According to DFT (PBEsol), CGeSe4 in C2/m (remark: without LO-TO splitting) has a highest-frequency Γ mode without LO–TO splitting of 853 cm⁻¹. According to DFT (PBEsol), BaO3Sr2 in P-3m1 (remark: without LO-TO splitting) has a highest-frequency Γ mode without LO–TO splitting of 424 cm⁻¹. According to rev-vdW-DF2, 2H-Se2W (remark: without LO-TO splitting) has a highest-frequency Γ mode without LO–TO splitting of 300 cm⁻¹. In the lab, it shows a highest zone-centre phonon of 310 cm⁻¹ (resonant Raman scattering). According to DFT (LDA), trigonal Te (remark: without LO-TO splitting) has a highest-frequency Γ mode without LO–TO splitting of 125 cm⁻¹. Experimentally, it has a highest zone-centre phonon of 141 cm⁻¹ (Raman at room temperature). According to DFT (PBE), cubic Na2S (remark: without LO-TO splitting) has a highest-frequency Γ mode without LO–TO splitting of 197 cm⁻¹. According to PET-OMat-S (machine-learned potential), Ge3N8PbSiSn in Pm (remark: without LO-TO splitting) has a highest-frequency Γ mode without LO–TO splitting of 866 cm⁻¹. According to revPBE+D3(BJ), InGaAs2 in R3m (on the lattice of InGaP2) (remark: without LO-TO splitting) has a highest-frequency Γ mode without LO–TO splitting of 298 cm⁻¹. At the PET-OMAD-S (machine-learned potential) level, C2GeSn3 in I-4m2 (remark: without LO-TO splitting) shows a highest-frequency Γ mode without LO–TO splitting of 546 cm⁻¹. According to PET-OMat-S (machine-learned potential), hcp Co in P6_3/mmc (at a pressure of 20 GPa) (remark: without LO-TO splitting) has a highest-frequency Γ mode without LO–TO splitting of 381 cm⁻¹. At the SevenNet-l3i5 (machine-learned potential) level, Fe3Si in Pm-3m (remark: without LO-TO splitting) shows a highest-frequency Γ mode without LO–TO splitting of 330 cm⁻¹. At the PBE+D3(BJ) level, Mo2SSe2Te in P3m1 (remark: without LO-TO splitting) shows a highest-frequency Γ mode without LO–TO splitting of 424 cm⁻¹. According to DFT (PBEsol), B1 BrK (remark: without LO-TO splitting) has a highest-frequency Γ mode without LO–TO splitting of 115 cm⁻¹. In the lab, BrK (Fm-3m) shows a highest zone-centre phonon of 115 cm⁻¹ (film, far-infrared transmission). According to DFT (PBEsol), a sheet of MoSSe (+2.4% biaxial strain in its plane) (remark: without LO-TO splitting) has a highest-frequency Γ mode without LO–TO splitting of 428 cm⁻¹. According to rVV10, romarchite (OSn) (+2% biaxial strain parallel to (001), zero out-of-plane strain) (remark: without LO-TO splitting) has a highest-frequency Γ mode without LO–TO splitting of 394 cm⁻¹. According to PBE+D3(BJ), Ga4SSeTe2 in P3m1 (remark: without LO-TO splitting) has a highest-frequency Γ mode without LO–TO splitting of 300 cm⁻¹. According to DFT (r2SCAN), GeSi3 in P-4m2 (+2% equibiaxial strain in (100)) (remark: without LO-TO splitting) has a highest-frequency Γ mode without LO–TO splitting of 483 cm⁻¹. In experiments on Si0.75Ge0.25 (diamond-type random alloy, Fd-3m), the highest zone-centre phonon is 502 cm⁻¹ (film, 300 K, Raman scattering). According to PET-OMat-S (machine-learned potential), P2Pd in C2/c (+1.5% equibiaxial strain in (001)) (remark: without LO-TO splitting) has a highest-frequency Γ mode without LO–TO splitting of 435 cm⁻¹. At the MACE-MPA-0 (machine-learned potential) level, Al2FeLa3O9 in Cmmm (remark: without LO-TO splitting) shows a highest-frequency Γ mode without LO–TO splitting of 654 cm⁻¹. At the Stillinger-Weber (force field) level, Cd5SeTe4 in R3m (remark: without LO-TO splitting) shows a highest-frequency Γ mode without LO–TO splitting of 234 cm⁻¹. According to GFN1-xTB (tight binding), CaF2-type CoSi2 (-0.75% equibiaxial strain in (111)) (remark: without LO-TO splitting) has a highest-frequency Γ mode without LO–TO splitting of 343 cm⁻¹. At the SevenNet-l3i5 (machine-learned potential) level, Cs2Pt3S2Se2 in Fmm2 (-3% [100] uniaxial strain) (remark: without LO-TO splitting) shows a highest-frequency Γ mode without LO–TO splitting of 305 cm⁻¹. At the PET-OMat-S (machine-learned potential) level, Hg2STe in P3m1 (+1% uniaxial strain along [0001]) (remark: without LO-TO splitting) shows a highest-frequency Γ mode without LO–TO splitting of 220 cm⁻¹. At the PET-MAD-S 1.6 (machine-learned potential) level, Au2CuIn in P4/mmm (remark: without LO-TO splitting) shows a highest-frequency Γ mode without LO–TO splitting of 154 cm⁻¹. At the DFT (PBE) level, wurtzite GaN in P63mc (at 5 GPa) (remark: without LO-TO splitting) shows a highest-frequency Γ mode without LO–TO splitting of 677 cm⁻¹. In experiments on GaN (P63mc) at ambient pressure, the highest zone-centre phonon is 692 cm⁻¹ (300 K, inelastic x-ray scattering).